First-principles data

Task: estimate the r²SCAN result for MnFeNi2B4 in Pmm2.
Answer: formation energy per atom -0.28 eV per atom

Q: What does r2SCAN+D4 give for Bi2Ge4Se5S2 in Cm?
A: The formation energy per atom is -0.28 eV per atom.

Task: estimate the r²SCAN result for orthorhombic CuIr3O8 in Cmmm.
Answer: formation energy per atom -0.87 eV per atom

Task: estimate the r²SCAN result for orthorhombic GeTe2 in Fdd2.
Answer: formation energy per atom -0.04 eV per atom

Q: What does r²SCAN give for cubic PtBe4Al in F-43m?
A: The formation energy per atom is -0.47 eV per atom.

Task: estimate the r2SCAN+rVV10 result for monoclinic RbTlGa2Te3 in C2/m.
Answer: formation energy per atom -0.60 eV per atom

Q: What does HSE give for orthorhombic RaSrCu4O8 in Pmmm?
A: The formation energy per atom is -1.21 eV per atom.

Q: What does HSE give for tetragonal Li2BeSiS4 in I-4?
A: The formation energy per atom is -1.19 eV per atom.

Task: estimate the r2SCAN+U result for cubic CaCu3O4 in Pm-3n.
Answer: formation energy per atom -1.45 eV per atom

Task: estimate the r²SCAN result for orthorhombic RbAg3Au2 in Cmcm.
Answer: formation energy per atom -0.09 eV per atom

Task: estimate the r²SCAN result for trigonal BaCa2Sn3Te3O18 in P312.
Answer: formation energy per atom -1.97 eV per atom

Q: What does r2SCAN+rVV10 give for cubic SbTe3 in Im-3m?
A: The formation energy per atom is 0.04 eV per atom.

Task: estimate the r²SCAN result for chalcopyrite ZnSiAs2.
Answer: formation energy per atom -0.28 eV per atom
When it is measured, the formation enthalpy is -92.9 kJ/mol, or -0.241 eV/atom.

Q: What does HSE give for rhombohedral Al4Si4C7 in R-3m?
A: The formation energy per atom is -0.15 eV per atom.

Q: What does vdW-DF-cx give for rhombohedral Pb2S3 in R-3m?
A: The formation energy per atom is -0.25 eV per atom.

Q: What does r2SCAN+rVV10 give for hexagonal Ti6OsTe2 in P-62m?
A: The formation energy per atom is -0.48 eV per atom.

Task: estimate the r²SCAN result for tetragonal YAu2 in I4/mmm.
Answer: formation energy per atom -0.92 eV per atom
Measurements on YAu2 (I4/mmm) find a formation enthalpy of -253.8 kJ/mol (high-temperature direct synthesis calorimetry).

Q: What does r2SCAN+rVV10 give for tetragonal Mg2ZnAs2 in I41/acd?
A: The formation energy per atom is -0.54 eV per atom.

Task: estimate the r²SCAN result for cubic ZrO in Pm-3m.
Answer: formation energy per atom -2.68 eV per atom

Task: estimate the r2SCAN+rVV10 result for tetragonal BaAg2SiTe4 in I-42m.
Answer: formation energy per atom -0.61 eV per atom

Task: estimate the r2SCAN+rVV10 result for In4AsP3 in I-42m.
Answer: formation energy per atom -0.35 eV per atom

Q: What does revTPSS give for Zr2Ru3SbAs in R3m?
A: The formation energy per atom is -0.58 eV per atom.

Task: estimate the HSE result for triclinic BiTaO4.
Answer: formation energy per atom -2.25 eV per atom

Q: What does r2SCAN+rVV10 give for Ba16GeO17 in P1?
A: The formation energy per atom is -2.73 eV per atom.

Task: estimate the r²SCAN result for triclinic CaMo6S8 in P-1.
Answer: formation energy per atom -1.03 eV per atom

Q: What does r²SCAN give for trigonal Ir9Si5 in P-3m1?
A: The formation energy per atom is -0.59 eV per atom.

Q: What does r2SCAN+rVV10 give for rhombohedral Y2AgInTe4 in R3m?
A: The formation energy per atom is -1.09 eV per atom.

Q: What does r²SCAN give for hexagonal IrGe in P63/mmc?
A: The formation energy per atom is -0.28 eV per atom.
Experiment gives IrGe (Pnma) a formation enthalpy of -66.21 kJ/mol, or -0.3431 eV/atom (direct synthesis calorimetry).

Q: What does r²SCAN give for RbAuO2 in Pmmm?
A: The formation energy per atom is -0.88 eV per atom.

Q: What does r2SCAN+U give for cubic Cu2O(SeO3)?
A: The formation energy per atom is -0.86 eV per atom.

Task: estimate the r2SCAN+rVV10 result for orthorhombic RhSn3 in Cmce.
Answer: formation energy per atom -0.31 eV per atom

Task: estimate the r2SCAN+rVV10 result for Si2TeS3 in P21.
Answer: formation energy per atom -0.56 eV per atom